DFT results

ZnHfO3 [R-3] by HSE06 => calculated lowest direct bandgap 5.998 eV
CdMgS2 [R3m, No. 160], at 3 GPa by TASK => calculated lowest direct bandgap 3.672 eV
Al2LiNaSe4 [I-4, No. 82] by SCAN => calculated lowest direct bandgap 3.516 eV
Zn3MgTe4 [Amm2, No. 38] by HSE06 => calculated lowest direct bandgap 2.356 eV [expt.: Zn3MgTe4 (alloy, F-43m): band gap 2.4 eV (UV-vis-NIR transmittance)]